Compound	Symmetry	Case	experiment	Method	Remark	Atomic volume [Å³/atom]
Ba<sub>2</sub>O<sub>6</sub>PdZr	Fm-3m	-	-	optB88-vdW	-	14.1
Rb3CO3F	P63/m	-	Rb3CO3F (R-3c): volume = 18.92 Å³/atom (diffraction)	r²SCAN	-	18.5
ZnZr<sub>3</sub>	Pm-3m	-	-	WC	-	19.8
AgCl<sub>4</sub>Cu<sub>3</sub>	I-42m	+1.6% biaxial strain parallel to (001)	-	HSEsol	-	20.7
BiS<sub>4</sub>Ta	I4<sub>1</sub>/a	-	-	GAM	-	25.7
S<sub>3</sub>SeSn<sub>2</sub>Zn<sub>2</sub>	Cm	-	-	SevenNet-l3i5 (machine-learned potential)	doubtful: it relaxed to a cell whose proportions differ from the given one's by over 8%	27.6
Th2NAsO	P3m1	+1.5% biaxial strain in the (0001) plane	-	r²SCAN	-	20.3
CsI<sub>2</sub>Rb	P4/mmm	-	-	PET-MAD-S 1.6+D3(BJ) (machine-learned potential)	-	44.5
Cu<sub>3</sub>KO<sub>2</sub>	P2	-	-	MACE-MPA-0 (machine-learned potential)	-	16.5
TiVS4	P2/m	-	-	rVV10	-	18.6
CsLiMgS<sub>2</sub>	C2/m	-	-	HSE	-	25.2
CaMg2Sb2	P-3m1	-	volume = 28.51 Å³/atom (diffraction)	vdW-DF2	-	30.3
BaCu<sub>2</sub>Sn	R-3m	-	-	WC	-	24.2
AsB<sub>3</sub>GaN<sub>3</sub>	P3m1	-	-	HSE12s	-	9.0
Sc2OSeF2	R-3m	-	-	SevenNet-l3i5 (machine-learned potential)	-	13.7
InSe<sub>2</sub>Y	R-3m	-	-	PET-OMAD-S (machine-learned potential)	-	27.2
CrPt2Pd	P4/mmm	-	-	HSE	-	14.9
AsGa<sub>5</sub>P<sub>4</sub>	Imm2	-	-	DFT-LDA	-	20.5
Ir<sub>3</sub>NiRu<sub>2</sub>Sc<sub>6</sub>	C2/m	-	-	mBEEF	-	16.3
MgS<sub>2</sub>Zn	R3m	-	-	MACE-MPA-0 (machine-learned potential)	-	21.7
AuC<sub>2</sub>Sc	Amm2	-	-	SevenNet-l3i5 (machine-learned potential)	doubtful: it relaxed to a cell whose proportions differ from the given one's by over 8%	14.7
CHf<sub>2</sub>	P-3m1	-	-	r²SCAN	-	16.5
BiLu<sub>2</sub>NbO<sub>8</sub>	C2	-	-	r2SCAN+rVV10	-	12.1
monoclinic copper germanium sulphide	Cc	-	-	PET-OMat-S (machine-learned potential)	-	18.8